Simulation summary

Cs₂Al₂As₂O₇ [#164]
functional: DFT-HSE06
mean atomic volume: 19.2 A^3/atom

NaF [#67]
functional: r2SCAN+rVV10
mean atomic volume: 13.8 A^3/atom
measured: NaF (Fm-3m): volume = 12.49 Å³/atom (341 K, diffraction)

SrGa₂O₄ [#82]
functional: DFT-HSE06
mean atomic volume: 15.3 A^3/atom
measured: SrGa2O4 (P21/c): volume = 14.42 Å³/atom (diffraction)

TlCrS₂ [#160]
functional: r2SCAN+rVV10
mean atomic volume: 20.4 A^3/atom
measured: volume = 19.80 Å³/atom (diffraction)

HfMoSb₄ [#8]
functional: r2SCAN+rVV10
mean atomic volume: 22.8 A^3/atom

Tl₂HgGeS₄ [#121]
functional: DFT-r2SCAN
mean atomic volume: 25.4 A^3/atom

LiAlI₄ [#7]
functional: r2SCAN+rVV10
mean atomic volume: 38.2 A^3/atom

Zr₂Ni₂In [#127]
functional: DFT-PBEsol
mean atomic volume: 16.7 A^3/atom